First-principles data

NbAu2 [P6/mmm], W atom occupying a Nb lattice site (W_Nb), 1 in every 9 substituted by MACE-MPA-0 (machine-learned potential) → ΔE_sub 1.90 eV
HfCrP, (001) film, about 8 Å thick, with Fe for the outermost Hf by r2SCAN (remark: doubtful) → net spin moment 0.68 μB/atom
Y5Sc3 [P4mm], neutral Sc vacancy (V_Sc) (next to 4 Sc and 8 Y), supercell of 32 atoms by r2SCAN → DOS near E_F (about ±0.4 eV) 1.733 states/eV per atom
RbNbI6 [R-3] by r2SCAN → average volume per atom 42.6 Å3/atom
TiPdAu2(100) [Pmmn], 7.0 Å slab by PBEsol → DOS near E_F (about ±0.2 eV) 0.834 states/eV per atom
Sc2ZrAl5(100) [I4/mmm], 8.2 Å slab by HSE06 → WF 3.84 eV
BaSrSn2O4 [Pmm2] by PBEsol+D3(BJ) (remark: doubtful: it includes the strain energy of another functional's geometry) → mixing enthalpy with respect to Pmmn SrSnO2 and Pmmn BaSnO2 15.77 meV/atom
Co7Cu [Imm2] by r2SCAN → formation enthalpy 0.04 eV/atom
VPd14Ga [P4/mmm], neutral Pd vacancy (site 3 of 5), 32-atom cell by r2SCAN+D3(BJ)-ATM → DOS near E_F (about ±0.4 eV) 1.098 states/eV per atom, near-E_F spin polarization 21.51 %, total spin moment per cell 1.613 μ_B, maximum site-projected spin moment 1.709 μ_B
AgZnInSe3 [Cm], Tl atom occupying an In lattice site (Tl_In), 1 in every 6 substituted by r2SCAN → lattice constant a 13.95 Å, unit cell dimension b 4.164 Å, c lattice constant 6.022 Å, average distance from the dopant site to its 4 nearest neighbors 2.685 Å, relative variation of the volume per atom 0.488 %
La2SeSTe4 [Amm2], freestanding sheet, thickness of 2 layers by rVV10 (remark: doubtful: the differences between the cells may be largely numerical noise or rounding) → WF 5.05 eV
Fe6NiPtB8 [C2] by PET-OMat-S (machine-learned potential) → formation enthalpy -0.27 eV/atom
BaSrIn2Al2Te8 [P422] by HSE06 → D_calc 4.947 g/cm³, ⟨d_NN⟩ 2.796 Å, lattice constant a 8.542 Å, c lattice constant 7.035 Å, average distance d_avg from Ba to the 8 nearest atoms 3.601 Å, average distance d_avg from Sr to the 8 nearest atoms 3.517 Å
MgCdZnTe3 [Cm] by mBEEF (remark: doubtful: it includes the strain energy of another functional's geometry) → formation enthalpy -0.69 eV/atom
BaPb4Te5 [Immm] by HSE06 → calculated energy gap 1.65 eV
HfAu5 [C2/m] by HSEsol → DOS near E_F (about ±0.4 eV) 0.346 states/eV per atom
Hf6RuIn2 [P-62m], neutral antisite Ru on the Hf sublattice (Ru_Hf) (14-fold site), supercell of 27 atoms by HSE06 → DOS near E_F (about ±0.4 eV) 0.580 states/eV per atom
Hf3ZrNi4Ga2BiSb [C2] by LDA (remark: doubtful: it includes the strain energy of another functional's geometry) → formation enthalpy -0.61 eV/atom
Sb2CrS6 [C2/m], sheet, 1 layer by PBEsol+DMFT → largest paramagnetic-state d-shell local moment at long times 2.834 μ_B, maximum equal-time d-shell moment 3.127 μ_B
Mg2BN2Br(001) [C2/c], 12.2 Å slab by PBEsol → calculated energy gap 3.05 eV
BaAuNiSn2(100) [P4/nmm], 7.0 Å slab by HISS+SOC → WF 3.59 eV
MnCr2TeO8(100) [Cmmm], 9.5 Å slab by r2SCAN+rVV10 (remark: not the ground state) → specific surface energy 1.23 J m⁻²
Rh2ZnIn5 [P4_2/m] by HSE06 (remark: doubtful: it includes the strain energy of another functional's geometry) → formation enthalpy -0.48 eV/atom
Pb2HfZr5O14 [Pm] by LAK (remark: doubtful: it includes the strain energy of another functional's geometry) → formation enthalpy -3.38 eV/atom
La2BiO5 [C2] by r2SCAN → lattice constant a 5.684 Å, unit cell dimension b 17.01 Å, c lattice constant 5.613 Å
Sc2CrF8 [C2/m] by HSE06 → average volume per atom 12.9 Å3/atom
monoclinic CsSnCl3(001), 15.3 Å slab by r2SCAN → VBM depth below vacuum 5.97 eV [experiment: CsSnCl3 (Pm-3m): ionisation energy 6.44 eV (film, UPS aligned with DFT DOS)]
FeB(100) [Cmcm], 5.7 Å slab by PBEsol → ⟨d_NN⟩ 1.919 Å, slab thickness between the outermost nuclei 4.129 Å, minimum distance between any two atoms 1.763 Å
Zr2AlSi2, (100) thin film, thickness t ≈ 8 Å (ordered-cell indices) by PBEsol+D3(BJ)-ATM → calculated energy gap 0.00 eV
CaY2Se4 [Imma], (110) surface, 14.5 Å film by HSE06 → calculated energy gap 2.37 eV
Mg2ScPd3 [P4/mmm], neutral Pd vacancy (V_Pd) (next to 8 Mg and 6 Pd), supercell of 48 atoms by MS-PBEl → DOS near E_F (about ±0.4 eV) 0.423 states/eV per atom
GdVO4 [I41/amd], (100) surface, 10.8 Å film by PBEsol → maximum site-projected spin moment 6.872 μ_B